- CsB$_{2}$C$_{6}$ (#38): PW91 density of electronic states g(E) within roughly 0.2 eV on either side of the Fermi level 0.234 states/eV per atom
- hexagonal Gd$_{2}$O$_{3}$ (#164), (0001) in-plane biaxial strain of +2%: PET-OMat-S (machine-learned potential) volume 15 Å^3/atom; vs experiment: unstrained Gd2O3 (Ia-3): volume = 15.80 Å³/atom (293 K, diffraction)
- Pd (#227): PET-OMat-S (machine-learned potential) bulk elastic modulus 151 GPa; vs experiment: Pd (Fm-3m): bulk modulus = 189 GPa (isothermal)
- Cu3Au-type PbPt$_{3}$: GGA-PBEsol density of electronic states g(E) within roughly 0.2 eV on either side of the Fermi level 0.280 states/eV per atom, avg. Fermi velocity v$_{F}$ 3.044 10⁵ m/s, arithmetic mean of the Voigt and Reuss shear moduli 53.19 GPa, Young's modulus (Voigt–Reuss–Hill average) 147.0 GPa, c$_{11}$ 259.8 GPa, c$_{12}$ 180.7 GPa
- ZrSiC$_{2}$ (#156): GGA-PBE (remark: doubtful: it includes the strain energy of another functional's geometry) E$_{f}$ -0.1 eV per atom
- ordered SrZr$_{0.5}$Ti$_{0.5}$O$_{3}$ (#38): GGA-PBE volume 14 Å^3/atom
- RuO$_{4}$ (#15), +0.8% strain applied along the [001] axis: HSE06@PBE computed direct band gap 3.786 eV
- B31 NiSi, shear strain of +2.25% between the [010] and [100] directions: PET-MAD-S 1.6 (machine-learned potential) elastic strain energy 2.355 meV per atom, τ 2.831 GPa
- Mo$_{2}$BC (#119), (001) in-plane biaxial strain of +2%: GGA-PBEsol density of electronic states g(E) within roughly 0.2 eV on either side of the Fermi level 0.473 states/eV per atom, elastic strain energy 11.58 meV per atom, mean in-plane stress σ$_{∥}$ (positive = tensile) 9.784 GPa
- NaLiH2 (P4/mmm), +2% biaxial strain in the (001) plane, other dimensions held: GGA-PBE hole effective mass (harmonic mean over directions) 0.718 m0, elastic strain energy 1.879 meV per atom, mean in-plane stress σ$_{∥}$ (positive = tensile) 1.248 GPa
- Mg3Sb2As2P2 (Cmm2), +1% uniaxial strain along [010]: DFT-LDA density of electronic states g(E) within roughly 0.2 eV on either side of the Fermi level 0.241 states/eV per atom
- Cd$_{2}$Ge$_{2}$N$_{3}$Cl$_{3}$ (#146): GGA-PBEsol E$_{f}$ -0.3 eV per atom
- NiAs-type CrTe (#194), +1% strain applied along the [11$\bar{2}$0] axis: optB88-vdW computed energy band gap 0.0 eV; vs experiment: unstrained CrTe (B8_1 (NiAs type), P63/mmc): band gap = 0 eV (metallic, no gap)
- WSnO$_{5}$ (#107): GGA-PBE a-axis length 5.342 Å, c 9.378 Å, D$_{calc}$ 4.746 g/cm³, average nearest-neighbor distance ⟨d$_{NN}$⟩ 1.872 Å, minimum first-shell distance around W 1.807 Å, longest center-to-vertex distance in the W coordination polyhedron 1.872 Å
- MoSSe, 2D form: rSCAN computed direct band gap 1.773 eV
- MoZrN$_{2}$ (#187): WC E$_{f}$ -1.3 eV per atom